Crystal; Space group; System; Method; Remark; Result; experiment
InPdAu2Sb; P3m1; -; GGA-PBEsol; -; lowest zone-center optical phonon frequency (negative if imaginary) 73.04 cm-1; -
HgLiFrTeSe; C2221; -; r2SCAN+SOC; -; mean atomic volume 32 Å3/atom; -
orthorhombic OsB2; Pmmn; +2% biaxial strain in the (001) plane; HSE06; -; computed bandgap energy 0.0 eV; unstrained OsB2 (orthorhombic, Pmmn): band gap 0 eV (metallic, no gap)
GaTi4GeN2; P-6m2; -; AM05; doubtful: it includes the strain energy of another functional's geometry; heat of formation -1.4 eV per atom; -